Calculations on the (001) surface of NiBi2O6 in P42/mnm (4.9 Å film) with HSE06 hybrid DFT (remark: doubtful) yield a computed band-gap energy of 0.57 eV.
Calculations on Ge_N in Al3NP2 in No. 44 (on 1 of 9 sublattice sites) with OFR2 (remark: doubtful: it includes the strain energy of another functional's geometry) yield a substitution energy of 4.02 eV.
With BEEF-vdW, we obtain for the (110) face of Cu4As (copper arsenide) in No. 87 (12.3 Å thick film) (remark: doubtful: it includes the strain energy of another functional's geometry) a surface energy per unit area of 1.28 J m⁻².
Calculations on Hf_In in InGaB2P4 in No. 38 (on 1 of 4 sublattice sites) with r²SCAN+SOC (remark: doubtful: it includes the strain energy of another functional's geometry) yield a substitution energy of -0.27 eV.
Calculations on intermetallic SrPtIn(001) surface in No. 198 (7.0 Å thick film) with HSE06 hybrid DFT yield a work function of 3.74 eV.
Calculations on a neutral Ge vacancy in YCuMnGe2 in I-4m2 (25-atom cell) with r2SCAN meta-GGA yield an average outward displacement of the defect's nearest neighbors of -0.214 Å and a maximum change in position of a host atom of 0.475 Å.
Calculations on intermetallic YScAuAg in No. 99 with PET-OMAD-S (machine-learned potential) (remark: without LO-TO splitting) yield a highest phonon wavenumber at q = 0 (without LO–TO splitting) of 207 cm^-1.
With DFT (PBEsol), we obtain for CaScHf2N4 (calcium scandium hafnium nitride) in No. 74 a bulk modulus K of 213 GPa.
With DFT (PBEsol), we obtain for RbAuTe (rubidium gold telluride) in No. 194 a formation energy per atom of -0.63 eV atom⁻¹.
Calculations on intermetallic VMo4 in No. 12 with MS-PBEl (remark: doubtful: it includes the strain energy of another functional's geometry) yield a formation energy per atom of -0.09 eV atom⁻¹.
With PET-OMat-S (machine-learned potential), we obtain for Sc4BiS3 in Pmmm a volume per atom of 20.3 Å3/atom.
Calculations on Ni substituting for Au in AuTlS2 in P4/mbm (1 in 8) with r2SCAN meta-GGA yield a unit-cell parameter a of 7.524 Å, a lattice parameter c of 3.474 Å, a mean distance between the dopant and its 4 nearest neighbours of 2.195 Å and a relative change in volume per atom of -2.459 %.
Calculations on a nanosheet of Bi2Se2Te in No. 160 (1-layer-thick film) with DFT-LDA (remark: doubtful) yield an electron affinity (EA) of 4.58 eV.
With r2SCAN meta-GGA, we obtain for intermetallic NdCuGa3 in No. 107 an average DOS within approximately ±0.2 eV of the Fermi level of 0.618 states/eV per atom, a near-EF spin polarization of 52.85 % and a maximum atom-resolved spin moment of 3.186 μ_B. In experiments on it, the ordered moment is 2.13 μB (single crystal, for Nd, 0.3 K, single-crystal neutron diffraction).
Calculations on intermetallic Ta3W2Mo2(100) surface in No. 2 (8.1 Å thick film) with vdW-DF-cx (remark: doubtful: it includes the strain energy of another functional's geometry) yield a surface energy per unit area of 3.53 J m⁻².
With r²SCAN-L, we obtain for the (001) face of AuSn4Sb (gold tin antimonide) in No. 15 (11.8 Å thick film) an average DOS within approximately ±0.2 eV of the Fermi level of 0.470 states/eV per atom.
With r2SCAN meta-GGA, we obtain for PoS2 in Fm-3m an average DOS within approximately ±0.4 eV of the Fermi level of 0.229 states/eV per atom.
Calculations on ScAgSnS4 (scandium silver tin sulfide) in No. 74 with HSE06 hybrid DFT yield a computed max. energy gap near EF of 0.925 eV and a computed gap between the highest occupied and lowest unoccupied levels of 0.925 eV.
With DFT (PBEsol), we obtain for Fe2P2O7 (ferrous pyrophosphate) in No. 12 a volume per atom of 10.9 Å3/atom. Measurements on Fe2P2O7 (P21/c) find a volume of 11.11 Å³/atom (298 K, diffraction).
With r2SCAN meta-GGA, we obtain for the (010) face of LiSnBr3 (lithium tin bromide) in No. 11 (6.5 Å thick film) a surface energy per unit area of 0.18 J m⁻².
Calculations on Cd2HfSnO6 in R3 with HSE06 hybrid DFT yield a computed max. energy gap near EF of 3.589 eV and a computed gap between the highest occupied and lowest unoccupied levels of 3.589 eV.
With r²SCAN+rVV10, we obtain for Ir_W in α-tungsten(VI) oxide in No. 130 (on 1 of 8 sublattice sites) (remark: doubtful: the moment doesn't fit the electron count, so bands are partly filled on this k-mesh) a cell spin magnetic moment of 2.778 μ_B and a maximum atom-resolved spin moment of 0.945 μ_B.
Calculations on the (100) face of CaCuPtGe2 (calcium copper platinum germanide) in No. 119 (4.2 Å thick film) with r2SCAN meta-GGA yield a surface energy per unit area of 0.93 J m⁻².
Calculations on the (110) surface of PuRu in Pm-3m (11.7 Å film) with DFT-LDA (remark: doubtful: it includes the strain energy of another functional's geometry) yield a surface energy per unit area of 1.47 J m⁻².
With PET-OMat-S (machine-learned potential), we obtain for intermetallic SrAg2InGa(010) surface in No. 44 (6.7 Å thick film) a surface energy per unit area of 0.65 J m⁻².
Calculations on Ga_Si in CaPdAlSi2 (calcium palladium aluminum silicide) in No. 119 (on 1 of 18 sublattice sites) with TM yield an average DOS within approximately ±0.4 eV of the Fermi level of 0.216 states/eV per atom.
Calculations on the (100) face of LaRhGe (lanthanum rhodium germanide) in No. 109 (8.7 Å thick film) with HSE06 hybrid DFT yield an average DOS within approximately ±0.2 eV of the Fermi level of 0.518 states/eV per atom.
With TASK, we obtain for Zr3Rh2PdAl3 in P-62m a computed band-gap energy of 0.00 eV.
Calculations on ZrNi2Si2 (zirconium nickel silicide) in No. 139 with HSE12 yield an average DOS within approximately ±0.4 eV of the Fermi level of 0.344 states/eV per atom.
Calculations on the (100) surface of TaW5 in C2/m (19.0 Å film) with HSE12s yield a computed band-gap energy of 0.00 eV.
Calculations on Na substituting for Ca (site 2 of 3) in Sr3Ca5 in Cmmm (1 in 20) with optB88-vdW (remark: doubtful: it includes the strain energy of another functional's geometry) yield a substitution energy of 0.00 eV.
With r2SCAN meta-GGA, we obtain for the (010) face of Mn2GeO4 (manganese orthogermanate) in No. 55 (9.3 Å thick film) (remark: not the ground state) a net spin moment of 1.43 Bohr magnetons per atom.